DFT results

1. monolayer HfNCl stacked on monolayer GaS: r²SCAN+rVV10 E_bind 12.9 meV/Å^2, interfacial distance 3.39 Å, interface dipole Δ -0.0583 eV
2. orthorhombic SrSnO3(001) covered by cubic BP(110): r²SCAN+rVV10 with HSE06 band edges hole barrier from BP into SrSnO3 3.11 eV, electron barrier from SrSnO3 into BP 1.49 eV
3. Tb/CdSe(0001) stack: r²SCAN specific interface energy γi -3.08 J/m2
4. ZnCdSe (Zn fraction 0.5)/Cd0.375Mg0.625S0.8125Se0.1875 interface on InP(001): HSE06 + SOC electron barrier from Zn0.5Cd0.5Se into Cd0.375Mg0.625S0.8125Se0.1875 0.474 eV, hole barrier from Zn0.5Cd0.5Se into Cd0.375Mg0.625S0.8125Se0.1875 0.821 eV, calculated energy gap of Zn0.5Cd0.5Se 1.75 eV, calculated energy gap of Cd0.375Mg0.625S0.8125Se0.1875 3.05 eV
5. cubic Si(111) on cubic CeO2(111): r²SCAN+rVV10 work of separation 3.09 J/m2, shortest nearest-neighbor distance across the interface 1.66 Å, interface dipole Δ -0.122 eV
6. tetragonal Sm2O2Te(101) on cubic Si(111): r²SCAN+rVV10 shortest nearest-neighbor distance across the interface 1.71 Å
7. GaAsSb (Sb fraction 0.25)/GaAs interface on GaAs(001): HSE06 + SOC electron barrier from GaAs0.75Sb0.25 into GaAs -0.0223 eV, hole barrier from GaAs0.75Sb0.25 into GaAs 0.385 eV, calculated energy gap of GaAs0.75Sb0.25 0.941 eV, calculated energy gap of GaAs 1.30 eV
8. tetragonal Hf2Ge(211) on monoclinic Co2Al9(101): r²SCAN+rVV10 work of separation 3.12 J/m2, shortest nearest-neighbor distance across the interface 2.31 Å, Φ(Hf2Ge) − Φ(Co2Al9) 0.0610 eV
9. cubic CoGa(110) on rhombohedral InGaZnO4(11-20): r²SCAN+rVV10 shortest nearest-neighbor distance across the interface 1.95 Å, interface dipole Δ 0.410 eV
10. orthorhombic PdGe(011) on fcc Pd(111): r²SCAN+rVV10 work of separation 3.18 J/m2, shortest nearest-neighbor distance across the interface 2.30 Å, Φ(PdGe) − Φ(Pd) -0.533 eV
11. film of orthorhombic PtGe(011) on orthorhombic MgTe2O5(010): r²SCAN+rVV10 with HSE06 band edges (remark: this method failed a lab check: a barrier's change between two metals on one substrate) electron Schottky barrier 1.07 eV, hole Schottky barrier 2.20 eV
12. monolayer PtSTe stacked on monolayer WTeS: r²SCAN+rVV10 with HSE06 band edges (remark: this method failed a lab check: barrier for holes) hole barrier from WTeS into PtSTe -0.943 eV
13. monoclinic MoO2(100) on orthorhombic ScAlN2(100) [wurtzite (11-20)]: r²SCAN+rVV10 shortest nearest-neighbor distance across the interface 2.05 Å, interface dipole Δ 2.12 eV
14. D03 Fe3Al(111) on tetragonal VNi3(101): r²SCAN+rVV10 work of separation 5.27 J/m2, shortest nearest-neighbor distance across the interface 2.29 Å, Φ(Fe3Al) − Φ(VNi3) -0.981 eV
15. SrS3 [Pc]: r²SCAN total magnetic moment per atom 0.0 μB per atom
16. InTi deposited on Al2O3: r²SCAN with HSE06 band edges (remark: a learned potential made the glass; doubtful) hole Schottky barrier 4.37 eV
17. P6/mmm NdGa2(10-12) on P63/m AcBr3(10-11): r²SCAN+rVV10 shortest nearest-neighbor distance across the interface 2.93 Å, interface dipole Δ -1.09 eV
18. monazite NdPO4(010) on cubic CaF2(110), fit 2: r²SCAN+rVV10 work of separation 0.651 J/m2, shortest nearest-neighbor distance across the interface 2.28 Å, interface dipole Δ 1.16 eV
19. P63/mmc Na3Sb(10-10) on C2/c Y2SiO5(11-1): r²SCAN+rVV10 work of separation 0.954 J/m2, shortest nearest-neighbor distance across the interface 2.20 Å, interface dipole Δ 0.271 eV
20. Zr3Y deposited on ZrO2: r²SCAN (remark: a learned potential made the glass; this method failed a lab check: effective work function on HfO₂) effective gate work function φm,eff 3.66 eV
21. sillenite Bi12SiO20(110) on cubic ZnSe(110): r²SCAN+rVV10 work of separation 0.438 J/m2, shortest nearest-neighbor distance across the interface 1.94 Å, interface dipole Δ -0.904 eV
22. AcNi5Si3 [Cmcm, orthorhombic]: r²SCAN calculated Eg 0.0 eV
23. zinc gallate spinel: r²SCAN shear modulus μ 87 GPa, Young modulus 228 GPa; vs experiment: Young's modulus = 227 GPa (polycrystal)
24. tetragonal Cu2CdSiTe4(001) covered by cubic YNiBi(100): r²SCAN+rVV10 with HSE06 band edges hole barrier from YNiBi into Cu2CdSiTe4 0.993 eV, electron barrier from Cu2CdSiTe4 into YNiBi 0.0726 eV
25. pyrite-type PdSb2(111) on cubic LaNi2(111): r²SCAN+rVV10 work of separation 3.26 J/m2, shortest nearest-neighbor distance across the interface 2.52 Å, Φ(PdSb2) − Φ(LaNi2) 2.05 eV
26. F-43m ZnS(110) on Pm-3m Sr3BiN(110): r²SCAN+rVV10 with HSE06 band edges hole barrier from ZnS into Sr3BiN -2.55 eV, electron barrier from Sr3BiN into ZnS 0.130 eV
27. orthorhombic NiGe(001) on orthorhombic Rh2O3(100): r²SCAN+rVV10 (remark: this method failed a lab check: work of separation) work of separation 2.35 J/m2
28. Pt(111) on WO3(001) (monoclinic tungsten trioxide structure): r²SCAN+rVV10 (remark: this method failed a lab check: a work of adhesion's change between two substrates) work of separation 0.620 J/m2, work of adhesion Wad (at most 2γ_metal) 0.617 J/m2, contact angle (CA) 135 degrees
29. cubic C(111) covered by trigonal B2O3(01-11): r²SCAN+rVV10 with HSE06 band edges hole barrier from B2O3 into C -2.70 eV, electron barrier from C into B2O3 0.513 eV
30. film of Al0.8Ti0.2O1.6 on 4H-SiC: r²SCAN (remark: a learned potential made the glass) dielectric film density 3.04 g/cm^3, ε∞ of the gate dielectric 3.06
31. CdSeTe (Te fraction 0.625)/Zn0.1875Cd0.8125Se0.25Te0.75 interface on Cd0.5625Mg0.4375Te(001): HSE06 + SOC electron barrier from CdSe0.375Te0.625 into Zn0.1875Cd0.8125Se0.25Te0.75 0.129 eV, hole barrier from CdSe0.375Te0.625 into Zn0.1875Cd0.8125Se0.25Te0.75 -0.0918 eV, calculated energy gap of CdSe0.375Te0.625 1.08 eV, calculated energy gap of Zn0.1875Cd0.8125Se0.25Te0.75 1.12 eV
32. ScV2Ga4 [I4/mmm, tetragonal]: r²SCAN total magnetic moment per atom 0.0 μB per atom